How well do first-principles methods describe GaN5O14 (I-4)?

Lattice constant a. Calculations give 9.183 Å with r2SCAN+D3(BJ). Measurements give 9.277 Å (single crystal, 298 K, single-crystal X-ray diffraction).

Lattice constant c. Calculations give 5.75 Å with r2SCAN+D3(BJ). Measurements give 6.115 Å (single crystal, 298 K, single-crystal X-ray diffraction).